According to PET-OMat-S (machine-learned potential), TiZr3Rh4 (Pmmm) (remark: without LO-TO splitting) has a highest-frequency Γ mode without LO–TO splitting of 239 cm-1.
At the RS-DDH level, KBaTeF (P4/nmm) shows a calculated bandgap energy of 3.5 eV.
According to HSE06@PBE, caesium iodate (R3m) (-2.4% biaxial strain in the (0001) plane, other dimensions held) has a calculated direct band gap of 3.883 eV. In the lab, unstrained CsIO3 (R3m) shows a band gap of 4.2 eV (powder).
According to DFT-PBEsol, WMo2Ni (R-3m) has a density of states N(E) averaged over approximately EF ± 0.2 eV of 0.928 states/eV per atom and an average electron speed at the Fermi level of 4.296 10⁵ m/s.
According to r2SCAN+SOC, UNi4Zn (F-43m) (+2.4% biaxial strain in the (001) plane) has a density of states N(E) averaged over approximately EF ± 0.2 eV of 1.264 states/eV per atom, a strain energy Es of 10.45 meV per atom and a mean in-plane stress (negative in compression) of 5.085 GPa.
At the DFT (LDA) level, WCo3 (P4/mmm) shows a density of states N(E) averaged over approximately EF ± 0.2 eV of 1.106 states/eV per atom, a spin polarisation of the electronic states near the Fermi level of -34.94 % and a largest local spin magnetic moment μ_spin of 1.606 Bohr magnetons.
At the MACE-MPA-0 (machine-learned potential) level, Pb2IrBiO6 (R-3) shows an E_f of -1.1 eV atom⁻¹.
At the r2SCAN+rVV10 level, SnC6Si (Amm2) (+2% uniaxial strain along [010]) shows a largest Sn–ligand distance in the first coordination shell of 2.216 Å and a mean transverse strain ε_trans of -0.536 %.